Calculated properties

monoclinic SnGeSi14 (No. 8)
functional: PBE+rVV10L
remark: doubtful: the gap is so narrow that the bands may be inverted
mean electron effective mass: 0.27 m_e

tetragonal TaNbW3 (110) surface (No. 107), film thickness 4.6 Å
functional: PBE
surface energy: 2.89 J/m2

trigonal InGaN2 (11-20) surface (No. 156), film thickness 8.5 Å
functional: PBE
ionization energy: 5.37 eV

MoReS4 (C2/m), sheet, 1 layer
functional: LDA
remark: doubtful: it includes the strain energy of another functional's geometry
formation energy: -0.77 eV/atom

monoclinic SrTiGeO5 (No. 14), neutral Sr vacancy defect (v_Sr), supercell size: 32 atoms
functional: HSE06+D3(BJ)-ATM
calculated widest gap near the Fermi level: 2.457 eV
calculated gap between filled and empty levels: 1.770 eV
largest spin moment on one atom: 0.676 μB

zinc-blende InAs (F-43m), (110) surface, 17.2 Å film
functional: PBE
electron affinity: 4.37 eV
measured: electron affinity 4.9 eV (single crystal, (110) face, photoelectric threshold minus gap)

MnBi2Te4, Sn replacing Bi (Sn_Bi) in a sheet, with 25% tin
functional: PBEsol+U
remark: doubtful: the moment doesn't fit the electron count, so bands are partly filled on this k-mesh
net spin moment of the cell: 9.774 μB
largest spin moment on one atom: 4.509 μB

trigonal Nb2W2S5Se3 (No. 156), vanadium replacing W (next to 3 S and 3 Se), with 12.5% vanadium
functional: GFN1-xTB (tight binding)
density of states within about 0.4 eV of the Fermi level: 0.630 states/eV per atom

anti-CdCl2-type cesium oxide (11-20) surface (No. 166), film thickness 6.2 Å
functional: HSEsol
electron affinity: 1.21 eV
measured: Cs2O (R-3m): electron affinity 0.6 eV

CaGeSi (R3m), (11-20) surface, 5.9 Å film
functional: r2SCAN
work function: 3.64 eV

CdF2, neutral Cd vacancy in a sheet, 36-atom cell
functional: PBE
net spin moment of the cell: 2 μB
largest spin moment on one atom: 0.118 μB

WMoSi4 (Cmmm), (010) surface, 15.7 Å film
functional: PBEsol
work function: 4.44 eV

tetragonal Nb2Cr2CN (110) surface (No. 99), film thickness 6.4 Å
functional: PBEsol
surface energy: 2.19 J/m2

monoclinic CoNiB2 (No. 12)
functional: PBEsol
shortest distance between two atoms: 1.794 Å

Janus SnSSe (No. 156), nanosheet, number of layers: 2
functional: PBE0@PBE
calculated band gap: 2.15 eV
measured: SnSSe (alloy, P-3m1): band gap 1.59 eV (nanostructure, diffuse reflectance)

TiSnS4 (Imma)
functional: PBEsol
lattice constant a: 6.855 Å
lattice constant b: 7.295 Å
lattice constant c: 10.15 Å
density: 3.858 g/cm³
mean distance to the nearest neighbour: 2.455 Å
mean distance from Ti to its 6 nearest neighbours: 2.435 Å

SnCuO2 (P4mm), sheet, 4 layers
functional: r2SCAN+D3(BJ)-ATM
remark: doubtful
work function: 5.44 eV

In3GaSe3S (P3m1), neutral Ga-on-S antisite, 32-atom cell
functional: LDA
calculated widest gap near the Fermi level: 0.261 eV
calculated gap between filled and empty levels: 0.000 eV

Pt2Si3 (P63/mmc), (0001) surface, 6.0 Å film
functional: PBEsol
remark: doubtful
density of states within about 0.2 eV of the Fermi level: 0.318 states/eV per atom

tetragonal InGaAl2N4 (No. 82), Sn replacing Al (Sn_Al) (site 2 of 2), substituted fraction x = 1/8
functional: PBE
calculated widest gap near the Fermi level: 1.498 eV
calculated gap between filled and empty levels: 0.000 eV

cubic Si3C5 (No. 215)
functional: PBE
volume: 9.2 Å³/atom

TaVP2 (Imm2), (100) surface, 8.1 Å film
functional: PET-OMat-S (machine-learned potential)
surface energy: 2.56 J/m2

Ag2InGaSe4 (I-4), (100) surface, 12.0 Å film
functional: PBE+D3
remark: doubtful: it includes the strain energy of another functional's geometry
surface energy: 0.80 J/m2

cubic Co (cobalt) (No. 225)
functional: CHGNet 0.3.0 (machine-learned potential)
volume: 10.8 Å³/atom
measured: volume 11.13 Å³/atom (291 K, diffraction)